Ag2MoO4 (Fd-3m): calculated and measured properties

Static dielectric constant: calculated: PBE+U 13.4; PBE 13.1; r²SCAN+D4 9.61; B3LYP 13; HSE06 11.9; revPBE 16.7; PBE0 11.7; r²SCAN+rVV10 9.43; LDA 10.5; HSEsol 10.5; r²SCAN0 9.69; PBEsol 11.3; r2SCAN 10; BLYP 15 | lab: 8.1 (polycrystal, microwave permittivity); 8.08 (ceramic, microwave, sintered at 450 C)
Band gap: calculated: B3LYP, on the r²SCAN structure 3.95 eV; PBE0 4.37 eV; DD-RSH-CAM 4.72 eV; HSE06 3.60 eV; PBE 1.94 eV; DD-RSH-CAM with spin-orbit coupling, on the r²SCAN structure 4.62 eV; LDA 1.79 eV; PBEsol 1.82 eV; r2SCAN 2.42 eV; vdW-DF3-opt2 1.86 eV; mBJ 2.94 eV; r²SCANh, on the r²SCAN structure 3.30 eV; PBEsol+DMFT at 600 K, paramagnetic, on the r²SCAN structure 1.80 eV; vdW-DF-cx 1.89 eV | lab: 3.38 eV (optical gap, the highest of five samples, the lowest being 3.30 eV, at an unstated temperature, by diffuse reflectance, on a powder)
Volume: calculated: revTPSS 14.31 Å³/atom; AM05 14.21 Å³/atom; LDA 13.32 Å³/atom; PET-OMAD-S (machine-learned potential) 13.96 Å³/atom; r²SCAN+rVV10 14.09 Å³/atom; r2SCAN 14.35 Å³/atom; vdW-DF3-opt2 14.35 Å³/atom; HSE06 14.78 Å³/atom; PBE0 14.74 Å³/atom; PBE+U 15.02 Å³/atom; PBE 14.98 Å³/atom; optB88-vdW 14.61 Å³/atom; PBEsol 13.98 Å³/atom; PET-OMat-S (machine-learned potential) 14.94 Å³/atom | lab: 14.45 Å³/atom (298 K, diffraction)